Computed values

When Ag6InAuS4 (space group R-3) is calculated with HSE06@PBE, the calculated minimum direct band gap is 1.437 eV.
We ran PBE on SnPbGe₂ (space group R3m) and found that its a-axis length is 4.466 angstrom, its c is 21.88 angstrom, its volumetric mass density is 6.210 g/cm3, its ⟨dNN⟩ is 2.713 angstrom, its shortest center-to-vertex distance in the Pb coordination polyhedron is 2.752 angstrom and its d_max from Pb to its first coordination shell is 2.779 angstrom.
When MnGa₂PbO₆ (space group R3̄) (at p = 3 GPa) is calculated with PBEsol, the magnetic moment per atom is 0.3 μB/atom.
We ran PBE+D3(BJ) on W₄S₅Se₃ (space group Cm) (ordering with Cm symmetry, 35% of pairs unlike) and found that its a-axis length is 25.41 angstrom, its lattice parameter b is 3.199 angstrom, its c is 5.539 angstrom, its volumetric mass density is 8.557 g/cm3, its ⟨dNN⟩ is 2.439 angstrom and its β (conventional cell) is 102.6 degrees.
When WMoSTe3 (space group Imm2) (-3% biaxial strain in the (010) plane, other dimensions held) is calculated with rev-vdW-DF2 (remark: doubtful), the E_strain is 26.16 meV per atom.
When K₂TiMoO₆ (space group Amm2) is calculated with PBE, the calculated VBM–CBM gap is 0.5 eV.
We ran PBE on Cd4S3Se (space group Cm) (-4.5% biaxial strain in the (001) plane) and found that its d_max from S to its first coordination shell is 2.572 angstrom and its strain along the (001) plane normal is 5.015 %.
We ran PBE on TiNbSi₄ (space group Amm2) and found that its d_max from Si to its first coordination shell is 2.812 angstrom.
When Sc₂GaN₃ (space group Immm) (at p = 10 GPa) is calculated with PBE (remark: without LO-TO splitting), the ω_max(Γ) is 613 cm⁻¹.
We ran PBE on L10 FeNi (space group P4/mmm) (-1% uniaxial strain along [110]) and found that its magnetic moment per atom is 1.6 μB/atom. In experiments on unstrained Fe0.5Ni0.5 (alloy, Fm-3m), the saturation moment per atom is 1.69 μB (experimental value quoted from Swartzendruber et al.).
When a 2D sheet of antimony(III) telluride is calculated with PBE, the in-plane ⟨Y2D⟩ is 55.45 N/m.
When W2NbC3 (space group P-3m1) is calculated with PBE+rVV10L, the calculated VBM–CBM gap is 0.0 eV.